{"formula": "SiS2", "sg": "P6_222", "experiment": "SiS2 (I-42d): volume 21.34 Å³/atom (diffraction)", "xc": "DFT-PBE", "volume [Å³/atom]": 27}
{"formula": "WMo7Ir5Pt3", "sg": "Pm", "xc": "r2SCAN+rVV10", "calculated band gap [eV]": 0.0}
{"formula": "PtPdSi2", "sg": "Cc", "case": "(010) biaxial strain, ε = +2%", "xc": "DFT-PBE", "density of states within about 0.4 eV of the Fermi level [states/eV per atom]": 0.257, "energy relative to the unstrained cell [meV/atom]": 8.467, "mean in-plane stress, positive in tension [GPa]": 4.386}
{"formula": "Ta3Cr8Al", "sg": "P3m1", "xc": "DFT-PBE", "largest spin moment on one atom [μB]": 0.000}